First-principles data

- Zr3Ag5, film with its surfaces parallel to the (110) planes, roughly 7 Å in thickness, outermost Ag sites occupied by Zn: HSE06 calculated band gap Eg 0.0 eV
- Hf2NbSe3Te3 (space group P1): r2SCAN+D3(BJ) calculated band gap Eg 0.0 eV
- TiSe2 (space group P-3c1): r2SCAN+D3(BJ) (remark: doubtful: the result may owe much to the strain of another method's geometry) calculated band gap Eg 0.0 eV [measured: TiSe2 (P-3c1): band gap 0.15 eV (film, 1 layer, 10 K, ARPES)]
- MnCr2TaO8, film with its surfaces parallel to the (010) planes, thickness t ≈ 10 Å (ordered-cell indices): HSE06 (remark: not the ground state) calculated band gap Eg 0.0 eV
- orthorhombic BaPtAl2 (space group Cmcm, No. 63): rev-vdW-DF2 calculated band gap Eg 0.0 eV
- triclinic ScAu8Ga2 (space group P-1, No. 2): r2SCAN calculated band gap Eg 0.0 eV
- triclinic Li2PbI4 (space group P-1, No. 2): HSEsol calculated band gap Eg 2.9 eV
- orthorhombic MgZn4Se4Te (space group Imm2, No. 44), (010) surface plane, 8.2 Å thick film: r2SCAN+D4 calculated band gap Eg 2.1 eV